- delafossite YCuO2 in R-3m: PET-OMat-S+D3(BJ) (machine-learned potential) mean lattice thermal conductivity at 300 K 17.56 W/(m K), lattice thermal conductivity across the c axis at 300 K 15.15 W/(m K), lattice thermal conductivity along the c axis at 300 K 22.38 W/(m K), mean lattice thermal conductivity at 300 K with a single isotope of each element 17.73 W/(m K)
- ZnCdSe2 in P-4m2: PET-OMAD-S+D3(BJ) (machine-learned potential) mean lattice thermal conductivity at 300 K 6.445 W/(m K), lattice thermal conductivity across the c axis at 300 K 6.611 W/(m K), lattice thermal conductivity along the c axis at 300 K 6.112 W/(m K), mean lattice thermal conductivity at 300 K with a single isotope of each element 6.597 W/(m K)
- 1T-hafnium disulphide, at 1 GPa: PET-OMat-S+D3(BJ) (machine-learned potential) mean lattice thermal conductivity at 300 K 12.18 W/(m K), lattice thermal conductivity across the c axis at 300 K 16.15 W/(m K), lattice thermal conductivity along the c axis at 300 K 4.249 W/(m K), mean lattice thermal conductivity at 300 K with a single isotope of each element 12.28 W/(m K)
- wurtzite cadmium selenide, +1.6% biaxial strain in the (11-20) plane: PET-OMAD-S (machine-learned potential) mean lattice thermal conductivity at 300 K 8.455 W/(m K), lattice thermal conductivity across the c axis at 300 K 7.948 W/(m K), lattice thermal conductivity along the c axis at 300 K 9.470 W/(m K), mean lattice thermal conductivity at 300 K with a single isotope of each element 8.665 W/(m K); vs experiment: unstrained CdSe (hexagonal, P63mc): thermal conductivity = 0.09 W/(cm K), or 9 W/(m K); unstrained CdSe (hexagonal, point group 6mm, P63mc): thermal conductivity = 6.2 W/(m K) (single crystal, in the basal plane, 293 K), thermal conductivity = 6.9 W/(m K) (single crystal, along c, 293 K)
- ZnTe in F-43m, +1.5% uniaxial strain along [111]: PET-OMat-S (machine-learned potential) mean lattice thermal conductivity at 300 K 12.54 W/(m K), lattice thermal conductivity across the c axis at 300 K 12.54 W/(m K), lattice thermal conductivity along the c axis at 300 K 12.53 W/(m K), mean lattice thermal conductivity at 300 K with a single isotope of each element 12.89 W/(m K); vs experiment: unstrained ZnTe (F-43m): thermal conductivity = 18 W/(m K) (300 K), thermal conductivity = 0.18 W/(cm K) (300 K, lattice part), thermal conductivity = 13.21 W/(m K) (295 K, photopyroelectric diffusivity and effusivity)
- In3AlSb4 in R3m: PET-OMAD-S (machine-learned potential) mean lattice thermal conductivity at 300 K 9.008 W/(m K), lattice thermal conductivity across the c axis at 300 K 10.00 W/(m K), mean lattice thermal conductivity at 300 K with a single isotope of each element 9.061 W/(m K)
- Mg2ZnO3 in P-3m1: DFT-PBEsol (remark: doubtful) mean lattice thermal conductivity at 300 K 11.54 W/(m K), lattice thermal conductivity along the c axis at 300 K 8.432 W/(m K)
- ZnAl2O4 spinel in Fd-3m: DFT-r2SCAN mean lattice thermal conductivity at 300 K 30.16 W/(m K), mean lattice thermal conductivity at 300 K with a single isotope of each element 31.03 W/(m K); vs experiment: thermal conductivity = 27.3 W/(m K) (ceramic, 97.0% dense, xenon flash)
- strontium peroxide in Pna2_1: DFT-r2SCAN mean lattice thermal conductivity at 300 K 3.639 W/(m K), mean lattice thermal conductivity at 300 K with a single isotope of each element 3.643 W/(m K)
- calcite-type GaBO3 in R-3c, +0.8% uniaxial strain along [0001]: PET-MAD-S 1.6 (machine-learned potential) mean lattice thermal conductivity at 300 K 14.91 W/(m K), lattice thermal conductivity across the c axis at 300 K 14.42 W/(m K), lattice thermal conductivity along the c axis at 300 K 15.89 W/(m K), mean lattice thermal conductivity at 300 K with a single isotope of each element 15.19 W/(m K)
- wurtzite magnesium telluride in P6_3mc: DFT-PBEsol mean lattice thermal conductivity at 300 K 8.574 W/(m K), lattice thermal conductivity across the c axis at 300 K 8.214 W/(m K), lattice thermal conductivity along the c axis at 300 K 9.294 W/(m K), mean lattice thermal conductivity at 300 K with a single isotope of each element 8.818 W/(m K)
- halite (table salt): DFT-r2SCAN mean lattice thermal conductivity at 300 K 7.172 W/(m K), mean lattice thermal conductivity at 300 K with a single isotope of each element 7.339 W/(m K); vs experiment: thermal conductivity = 0.064 W/(cm K) (273 K, lattice part)
- MgZn3O4 in Cmmm, -2.4% uniaxial strain along [100]: PET-MAD-S 1.6 (machine-learned potential) mean lattice thermal conductivity at 300 K 10.05 W/(m K), mean lattice thermal conductivity at 300 K with a single isotope of each element 10.20 W/(m K)
- LiBa2AgP2 in P-6m2: DFT-PBEsol (remark: doubtful: two programs disagree under PBEsol) mean lattice thermal conductivity at 300 K 2.533 W/(m K), lattice thermal conductivity across the c axis at 300 K 2.800 W/(m K), lattice thermal conductivity along the c axis at 300 K 1.998 W/(m K), mean lattice thermal conductivity at 300 K with a single isotope of each element 2.548 W/(m K)
- InAlO3 in R3m, at 6 GPa: PET-OMat-S (machine-learned potential) mean lattice thermal conductivity at 300 K 29.59 W/(m K), lattice thermal conductivity across the c axis at 300 K 31.52 W/(m K), lattice thermal conductivity along the c axis at 300 K 25.73 W/(m K), mean lattice thermal conductivity at 300 K with a single isotope of each element 29.65 W/(m K)
- In3P2Sb in I-4m2, at 3 GPa: PET-OMAD-S (machine-learned potential) mean lattice thermal conductivity at 300 K 8.654 W/(m K), lattice thermal conductivity across the c axis at 300 K 10.24 W/(m K), mean lattice thermal conductivity at 300 K with a single isotope of each element 8.679 W/(m K)
- beryllia in F-43m, at 8 GPa: DFT-r2SCAN mean lattice thermal conductivity at 300 K 499.7 W/(m K), mean lattice thermal conductivity at 300 K with a single isotope of each element 514.1 W/(m K); vs experiment: BeO (P63mc) at ambient pressure: thermal conductivity = 272 W/(m K) (ceramic, 300 K, 2% porosity)
- Mg3CdO4 in Cmmm, at 5 GPa: PET-OMat-S (machine-learned potential) mean lattice thermal conductivity at 300 K 8.547 W/(m K), mean lattice thermal conductivity at 300 K with a single isotope of each element 8.786 W/(m K)
- LiO in P-6m2, at 12 GPa: PET-OMAD-S (machine-learned potential) mean lattice thermal conductivity at 300 K 13.35 W/(m K), lattice thermal conductivity across the c axis at 300 K 11.89 W/(m K), lattice thermal conductivity along the c axis at 300 K 16.25 W/(m K), mean lattice thermal conductivity at 300 K with a single isotope of each element 13.46 W/(m K)
- Mg3ZnS4 in Cmmm: PET-OMat-S (machine-learned potential) mean lattice thermal conductivity at 300 K 2.194 W/(m K), mean lattice thermal conductivity at 300 K with a single isotope of each element 2.211 W/(m K)
- cubic KTO, +3.6% shear strain between [110] and [001]: PET-OMAD-S (machine-learned potential) mean lattice thermal conductivity at 300 K 13.83 W/(m K), mean lattice thermal conductivity at 300 K with a single isotope of each element 13.91 W/(m K); vs experiment: unstrained KTaO3 (Pm-3m): thermal conductivity = 13.1 W/(m K) (300 K)
- SnSi5 in I-4m2, at 4.5 GPa: PET-OMAD-S (machine-learned potential) mean lattice thermal conductivity at 300 K 24.01 W/(m K), lattice thermal conductivity across the c axis at 300 K 28.72 W/(m K), mean lattice thermal conductivity at 300 K with a single isotope of each element 25.41 W/(m K)
- ZnGa2SiN4 in I-42m: PET-MAD-S 1.6+D3(BJ) (machine-learned potential) mean lattice thermal conductivity at 300 K 76.90 W/(m K), lattice thermal conductivity across the c axis at 300 K 78.20 W/(m K), lattice thermal conductivity along the c axis at 300 K 74.30 W/(m K), mean lattice thermal conductivity at 300 K with a single isotope of each element 84.44 W/(m K)
- Mg3ZnSe4 in R-3m, at 2.5 GPa: DFT-r2SCAN mean lattice thermal conductivity at 300 K 1.973 W/(m K), lattice thermal conductivity across the c axis at 300 K 2.012 W/(m K), lattice thermal conductivity along the c axis at 300 K 1.894 W/(m K), mean lattice thermal conductivity at 300 K with a single isotope of each element 1.997 W/(m K)